hexagonal InCr₃Se₃ (space group P6₃/m) / HSE06 / calculated energy gap 1.35 eV
RaCuP2O7 (space group P-1) / HSE06 / calculated energy gap 4.33 eV
TlRuOCl4 (space group C2/m) / HSE06 / calculated energy gap 0.00 eV
β-europium orthosilicate / HSE06 / calculated energy gap 2.47 eV; vs experimental value: band gap = 2.5 eV (295 K, optical absorption edge)